DFT results

Q: What does rSCAN give for Sn3Ge3Si2 (space group R3m) (remark: doubtful: it includes the strain energy of another functional's geometry)?
A: The formation enthalpy is 0.16 eV/atom.

Q: What does r²SCANh give for GdSiO (space group C2/m) (+2% uniaxial strain along [11-20])?
A: The cell volume per atom is 18.0 Å³/atom.

Task: estimate the HSE result for Ba2Ni3 (space group P-3m1).
Answer: formation enthalpy 0.01 eV/atom

Task: estimate the HISS result for MoN (space group P63/mmc).
Answer: frequency of the lowest Γ-point optical mode (negative values denote imaginary frequencies) 132.3 cm^-1

Q: What does r²SCAN give for CaAuCuSi2 (space group I-4m2)?
A: The ρ_ph(300 K) in the ab plane is 12.22 μΩ cm, the phonon-limited resistivity along the c axis at room temperature is 8.187 μΩ cm, the total EPC strength λ is 0.275 and the mean free path of electrons at room temperature is 14.08 nm.

Task: estimate the mBJ result for Hg2AgBSe4 (space group I-4).
Answer: calculated bandgap 0.62 eV

Task: estimate the r²SCAN result for Al3B2Sb5 (space group R3m).
Answer: frequency of the lowest Γ-point optical mode (negative values denote imaginary frequencies) 40.00 cm^-1, mean κ_lat (T = 300 K) 26.14 W m⁻¹ K⁻¹, κ_lat ⊥ c at room temperature 30.69 W m⁻¹ K⁻¹ and average κ_L at room temperature (isotopically pure) 27.50 W m⁻¹ K⁻¹

Task: estimate the HSE result for PbCaTe2 (space group Cmmm).
Answer: cell volume per atom 33.7 Å³/atom

Experimentally, AgAlSe2 (I-42d) has a band gap of 2.55 eV.
Q: What does r²SCAN give for AgAlSe2 (space group P3m1)?
A: The calculated minimum vertical band gap is 1.587 eV.

Task: estimate the PET-MAD-S 1.6 (machine-learned potential) result for InSc2LuN (space group P4/mmm).
Answer: second-order elastic constant C44 71.49 GPa, Voigt-Reuss-Hill Poisson ratio ν_VRH 0.212, isotropic aggregate V_P 5.141 km s⁻¹, shear sound speed (polycrystalline) 3.109 km s⁻¹ and θ_D from the mean sound velocity 386.0 K

Q: What does GGA-PBEsol give for TlSbTeO6 (space group P312)?
A: The calculated bandgap is 1.57 eV.

Q: What does DFT-LDA give for Cu2Co2PtNi (space group P4/mmm) (+1% biaxial strain in the (001) plane, other dimensions held)?
A: The net spin moment is 0.66 μB/atom.

Task: estimate the GGA-PBEsol result for LaAuCu4 (space group F-43m).
Answer: frequency of the lowest Γ-point optical mode (negative values denote imaginary frequencies) 82.40 cm^-1, total EPC strength λ 0.257 and mean free path of electrons at room temperature 8.838 nm

Task: estimate the GGA-PBEsol result for MgCd2S3 (space group P3m1) (+1.2% biaxial strain in the (0001) plane).
Answer: relative change in the (0001) interplanar spacing -1.062 %

Task: estimate the r²SCAN+D3(BJ) result for H2InBr5 (space group P1).
Answer: cell volume per atom 28.6 Å³/atom

Q: What does r²SCAN give for Al3ScN4 (space group P3m1)?
A: The cell volume per atom is 11.4 Å³/atom.